Simulation summary

| Formula | Symmetry | System | Theory | Result | experimental value |
|---|---|---|---|---|---|
| BiVSe2Te2 | P2/m | - | PBE+D3(BJ) | volumetric mass density 7.092 g/cm3; mean nearest-neighbor separation 2.628 Å; lattice parameter along the a axis 5.825 Å; cell length b 3.733 Å; cell length c 7.251 Å; conventional unit cell angle β 91.59 degrees | - |
| Ga2Al | I4/mmm | - | DFT-PBE | volumetric mass density 5.139 g/cm3; mean nearest-neighbor separation 2.879 Å; lattice parameter along the a axis 2.997 Å; cell length c 11.97 Å; mean distance between the gallium site and the 12 closest atoms 2.951 Å | - |
| TiWTa2 | C2/c | - | DFT-PBEsol | volumetric mass density 14.75 g/cm3; mean nearest-neighbor separation 2.787 Å; lattice parameter along the a axis 6.434 Å; cell length b 9.106 Å; cell length c 5.574 Å; conventional unit cell angle β 125.1 degrees | - |
| Li2In2Sn2Sb3As | Fmm2 | - | DFT-PBE | volumetric mass density 5.121 g/cm3; mean nearest-neighbor separation 2.761 Å; lattice parameter along the a axis 8.867 Å; cell length b 11.22 Å; cell length c 12.01 Å; mean distance between the indium site and the 6 closest atoms 2.982 Å | - |
| zinc blende gallium bismuthide | F-43m | -3% biaxial strain parallel to (110) | DFT-PBE | volumetric mass density 7.154 g/cm3; mean nearest-neighbor separation 2.747 Å; min. Bi–1NN distance 2.747 Å; distance from bismuth to the furthest atom in its first coordination sphere 2.776 Å; strain perpendicular to the (110) plane 2.317 % | - |
| CrMoN2 | P-3m1 | - | DFT-PBEsol | volumetric mass density 8.249 g/cm3; mean nearest-neighbor separation 2.052 Å; lattice parameter along the a axis 2.764 Å; cell length c 5.353 Å; mean distance between the chromium site and the 6 closest atoms 2.020 Å | - |
| ordered In0.5GaAl0.5O3 | R3 | R3-ordered, unlike-pair fraction 46% | DFT-PBE | volumetric mass density 5.944 g/cm3; mean nearest-neighbor separation 1.962 Å; lattice parameter along the a axis 5.149 Å; cell length c 27.54 Å | - |
| PdCu2O4 | I41/a | - | DFT-PBEsol | volumetric mass density 6.884 g/cm3; mean nearest-neighbor separation 1.876 Å; lattice parameter along the a axis 5.333 Å; cell length c 10.10 Å; mean distance between the palladium site and the 4 closest atoms 1.996 Å | - |
| fcc silver | - | -1% axial strain in the [001] direction | DFT-PBE | volumetric mass density 10.08 g/cm3; mean nearest-neighbor separation 2.922 Å; min. Ag–1NN distance 2.922 Å; distance from silver to the furthest atom in its first coordination sphere 2.943 Å; avg. transverse strain ε_T 0.434 % | unstrained Ag (cubic close-packed, Fm-3m): density 10.5 g/cm³ |
| C3Si3N8 | P-6 | - | DFT-PBEsol | volumetric mass density 3.370 g/cm3; mean nearest-neighbor separation 1.538 Å; lattice parameter along the a axis 7.049 Å; cell length c 2.660 Å; mean distance between the carbon site and the 4 closest atoms 1.512 Å | - |
| 1T-titanium diselenide | - | - | PBE+D3(BJ) | volumetric mass density 5.548 g/cm3; mean nearest-neighbor separation 2.541 Å; lattice parameter along the a axis 3.482 Å; cell length c 5.867 Å; mean distance between the titanium site and the 6 closest atoms 2.541 Å | density 5.26 g/cm³ (hexagonal), a = 3.548, c = 5.988 Å (trigonal C6, 298 K) |
| HfAl | P-6m2 | - | DFT-PBEsol | volumetric mass density 8.980 g/cm3; mean nearest-neighbor separation 2.979 Å; lattice parameter along the a axis 3.012 Å; cell length c 4.837 Å; mean distance between the aluminum site and the 12 closest atoms 2.995 Å | HfAl (Cmcm): density 9.042 g/cm³ (X-ray) |
| nickeline (nickel arsenide) | - | - | DFT-PBEsol | volumetric mass density 7.978 g/cm3; mean nearest-neighbor separation 2.420 Å; lattice parameter along the a axis 3.601 Å; cell length c 4.952 Å; mean distance between the nickel site and the 8 closest atoms 2.434 Å | density 7.77 g/cm³ (NiAs type, X-ray density), a = 3.62, c = 5.05 Å (NiAs type (B8)) |
| Pb2ZrHfO6 | P4/mmm | - | DFT-PBEsol | volumetric mass density 9.217 g/cm3; mean nearest-neighbor separation 2.230 Å; lattice parameter along the a axis 4.126 Å; cell length c 8.255 Å; mean distance between the hafnium site and the 6 closest atoms 2.060 Å | - |
| Ag7MnAs4 | P-42m | - | DFT-PBE | volumetric mass density 7.304 g/cm3; mean nearest-neighbor separation 2.572 Å; lattice parameter along the a axis 6.358 Å; cell length c 6.240 Å; Ag-site bond distance averaged over the first neighbor shell 2.818 Å | - |
| LiCuS2 | Pnnm | - | DFT-PBEsol | volumetric mass density 3.496 g/cm3; mean nearest-neighbor separation 2.303 Å; lattice parameter along the a axis 5.834 Å; cell length b 6.515 Å; cell length c 3.364 Å; mean distance between the copper site and the 4 closest atoms 2.224 Å | - |
| CsCl-type TiRu | - | - | DFT-PBEsol | volumetric mass density 8.764 g/cm3; mean nearest-neighbor separation 2.637 Å; lattice parameter along the a axis 3.045 Å; mean distance between the titanium site and the 8 closest atoms 2.637 Å | a = 3.06 Å |
| ZrTa2C3 | C2/c | - | DFT-PBE | volumetric mass density 11.52 g/cm3; mean nearest-neighbor separation 2.249 Å; lattice parameter along the a axis 5.573 Å; cell length b 9.645 Å; cell length c 5.565 Å; conventional unit cell angle β 109.5 degrees | - |
| ordered Sn0.25Si0.75O2 | Cmmm | - | DFT-PBEsol | volumetric mass density 5.128 g/cm3; mean nearest-neighbor separation 1.814 Å; lattice parameter along the a axis 6.058 Å; cell length b 6.229 Å; cell length c 5.679 Å; mean distance between the tin site and the 6 closest atoms 2.005 Å | - |
| HfTiS4 | Pmmn | - | DFT-PBEsol | volumetric mass density 4.474 g/cm3; mean nearest-neighbor separation 2.390 Å; lattice parameter along the a axis 3.488 Å; cell length b 4.899 Å; cell length c 15.41 Å; mean distance between the titanium site and the 4 closest atoms 2.387 Å | - |
| Pb2CaI6 | P3m1 | - | rev-vdW-DF2 | volumetric mass density 5.342 g/cm3; mean nearest-neighbor separation 3.212 Å; lattice parameter along the a axis 4.536 Å; cell length c 21.21 Å; mean distance between the calcium site and the 6 closest atoms 3.146 Å | - |
| TaVSe5 | Pm | - | DFT-PBE | volumetric mass density 5.518 g/cm3; mean nearest-neighbor separation 2.464 Å; lattice parameter along the a axis 4.959 Å; cell length b 4.711 Å; cell length c 8.174 Å; conventional unit cell angle β 98.95 degrees | - |
| B1 lanthanum arsenide | - | - | DFT-PBEsol | volumetric mass density 6.214 g/cm3; mean nearest-neighbor separation 3.057 Å; lattice parameter along the a axis 6.114 Å; mean distance between the arsenic site and the 6 closest atoms 3.057 Å | a = 6.14 Å (rock salt) |
| ordered Zr0.75Hf0.25O2 | Amm2 | - | DFT-r2SCAN | volumetric mass density 7.160 g/cm3; mean nearest-neighbor separation 2.068 Å; lattice parameter along the a axis 3.594 Å; cell length b 7.183 Å; cell length c 10.43 Å; mean distance between the hafnium site and the 4 closest atoms 2.057 Å | - |
| Sn2Pb3CGe4 | R3m | - | DFT-PBEsol | volumetric mass density 6.962 g/cm3; mean nearest-neighbor separation 2.551 Å; lattice parameter along the a axis 4.258 Å; cell length c 52.93 Å; mean distance between the lead site and the 4 closest atoms 2.655 Å | - |
| TaSiC2 | P3m1 | - | DFT-PBE | volumetric mass density 7.764 g/cm3; mean nearest-neighbor separation 1.973 Å; lattice parameter along the a axis 3.241 Å; cell length c 10.96 Å; mean distance between the tantalum site and the 4 closest atoms 2.077 Å | - |
| ordered Sn0.5Si0.5P | R3m | - | rev-vdW-DF2 | volumetric mass density 3.378 g/cm3; mean nearest-neighbor separation 2.340 Å; lattice parameter along the a axis 3.701 Å; cell length c 25.94 Å; mean distance between the tin site and the 3 closest atoms 2.568 Å | - |
| Li12TeMoN8 | P-4m2 | - | DFT-PBEsol | volumetric mass density 3.192 g/cm3; mean nearest-neighbor separation 1.982 Å; lattice parameter along the a axis 6.685 Å; cell length c 4.876 Å; mean distance between the tellurium site and the 4 closest atoms 1.952 Å | - |
| GeCSe4 | C2/m | - | DFT-PBEsol | volumetric mass density 4.200 g/cm3; mean nearest-neighbor separation 2.040 Å; lattice parameter along the a axis 11.61 Å; cell length b 6.301 Å; cell length c 8.677 Å; conventional unit cell angle β 93.41 degrees | - |
| ScGa3C3 | P63/mmc | - | DFT-PBE | volumetric mass density 5.584 g/cm3; mean nearest-neighbor separation 2.101 Å; lattice parameter along the a axis 3.391 Å; cell length c 17.33 Å; Ga-site bond distance averaged over the first neighbor shell 2.073 Å | - |
| tetragonal barium peroxide | I4/mmm | - | DFT-r2SCAN | volumetric mass density 5.651 g/cm3; mean nearest-neighbor separation 1.889 Å; lattice parameter along the a axis 3.809 Å; mean distance between the barium site and the 10 closest atoms 2.773 Å | density 5.43 g/cm³ (tetragonal), a = 3.806, c = 6.841 Å (C11) |
| ordered SnCd0.5Zn0.5O2 | P4/mmm | - | DFT-PBEsol | volumetric mass density 7.210 g/cm3; mean nearest-neighbor separation 2.375 Å; lattice parameter along the a axis 4.820 Å; cell length c 4.751 Å; mean distance between the tin site and the 6 closest atoms 2.398 Å | - |